Calculated properties

AgH2O2P (C2/m)
functional: PBE+D3(BJ)
E_f: -0.74 eV atom⁻¹

Ge3Si (P63mc)
functional: Tersoff (force field)
remark: without LO-TO splitting
highest-frequency Γ mode without LO–TO splitting: 427 cm⁻¹

germanium(II) sulfide, two-dimensional crystal, +2.4% biaxial strain in its plane
functional: PBEsol
ionization energy: 4.94 eV

t-elemental selenium, -2.25% uniaxial strain along [11-20]
functional: rVV10
hole effective mass mh* harmonically averaged over directions: 0.300 m₀
strain energy per atom: 0.992 meV/atom
σ (uniaxial, tension positive): -0.505 GPa
lab value: unstrained Se (trigonal, P3121): hole mass 1.4 m_e (density-of-states)

AgBr6K2Mo (Fm-3m)
functional: revPBE
theoretical bandgap energy: 0.62 eV

MgNiCr3O8 (P21)
functional: PBE+U
cell volume per atom: 10.7 A^3/atom

AlGaSe3 (Cm)
functional: MACE-MPA-0 (machine-learned potential)
remark: without LO-TO splitting
highest-frequency Γ mode without LO–TO splitting: 357 cm⁻¹

CGe2Si2Sn (P3m1), -1% biaxial strain in the (0001) plane
functional: r2SCAN
length of lattice vector a: 3.762 Å
lattice parameter c: 9.369 Å
mass density: 4.802 g/cm^3
mean nearest-neighbor separation: 2.181 Å
minimum first-shell distance around Ge: 2.336 Å
maximum first-shell bond length around germanium: 2.642 Å

Cu2Ti3TeP6O24 (R3), -1.5% biaxial strain in the (0001) plane
functional: PBEsol
theoretical bandgap energy: 0.62 eV

N3Sc2Y (P-3m1), +1.6% uniaxial strain along [1-100]
functional: r2SCAN
strain energy per atom: 3.097 meV/atom
σ (uniaxial, tension positive): 5.397 GPa

Ga2Al3P5 (I-4m2), at 6 GPa
functional: PBE
frequency of the lowest Γ-point optical mode (negative values denote imaginary frequencies): 78.32 cm⁻¹
average high-frequency dielectric constant: 8.861
n_avg (long-wavelength limit, mean over directions): 2.977

B2CoPt (P21/m)
functional: SCAN
electronic density of states near the Fermi level (within about 0.2 eV): 0.494 states/eV per atom

Ta2Ru2Ni3Si8 (R3m)
functional: MACE-MPA-0 (machine-learned potential)
cell volume per atom: 15.0 A^3/atom

GaSc2BN4 (P3m1)
functional: SCAN
average electron effective mass: 0.31 m₀

D019 GaTi3 (P63/mmc)
functional: r2SCAN+rVV10
cell volume per atom: 16.0 A^3/atom
lab value: volume 16.54 Å³/atom (diffraction)

hafnium(IV) silicate (Cmmm), +2.4% biaxial strain in the (100) plane
functional: GW (G0W0@PBE)
theoretical bandgap energy: 3.72 eV
lab value: unstrained HfSiO4 (amorphous): band gap 6.0 eV

indium(II) sulfide, two-dimensional crystal
functional: CHGNet 0.3.0 (machine-learned potential)
frequency of the lowest Γ-point optical mode (negative values denote imaginary frequencies): 16.46 cm⁻¹

CuIr (P4/mmm)
functional: PBE
E_f: 0.28 eV atom⁻¹

Al2AsSb (P-4m2)
functional: SevenNet-l3i5 (machine-learned potential)
c44: 27.43 GPa

4H-Ge (P63/mmc), -3% biaxial strain in the (10-10) plane
functional: PBEsol
cell volume per atom: 22.0 A^3/atom
lab value: unstrained Ge (Fd-3m): volume 22.63 Å³/atom (298 K, diffraction)

B1 lanthanum monophosphide
functional: r2SCAN+D3(BJ)
remark: doubtful: so small a gap may close between the k-points
theoretical bandgap energy: 0.07 eV

rhombohedral rubidium germanium triiodide
functional: GW (G0W0@PBE)
theoretical bandgap energy: 1.47 eV

CaMg4Ta (P-6m2)
functional: PBE
cell volume per atom: 24.3 A^3/atom

Ge2RbRu2 (Fddd), -2% biaxial strain in the (100) plane
functional: PET-MAD-S 1.6 (machine-learned potential)
strain energy per atom: 7.613 meV/atom
mean in-plane stress (negative in compression): -2.812 GPa

GeNi2Si (P21/m), +2% biaxial strain in the (001) plane
functional: PBEsol
cell volume per atom: 12.7 A^3/atom

SeSn2Te2Zn (P-3m1)
functional: PBE
E_f: -0.28 eV atom⁻¹

LiZrTa (P63/mmc)
functional: PET-OMat-S (machine-learned potential)
cell volume per atom: 18.0 A^3/atom

PdNiAu2Sn4 (P-3m1)
functional: r2SCAN
electronic density of states near the Fermi level (within about 0.2 eV): 0.383 states/eV per atom

AsCuK2 (Cmcm)
functional: PBEsol
average electron effective mass: 0.27 m₀

O2PbSSn (P4/mmm)
functional: SevenNet-0 (machine-learned potential)
remark: without LO-TO splitting
highest-frequency Γ mode without LO–TO splitting: 541 cm⁻¹

ZrSnSe4, sheet, +1% uniaxial strain along a shortest lattice vector
functional: WC
electron work function: 5.97 eV

CsFeS2 (Immm), +1% uniaxial strain along [010]
functional: MACE-MPA-0 (machine-learned potential)
cell volume per atom: 27.1 A^3/atom
lab value: unstrained CsFeS2 (Immm): volume 28.79 Å³/atom (diffraction)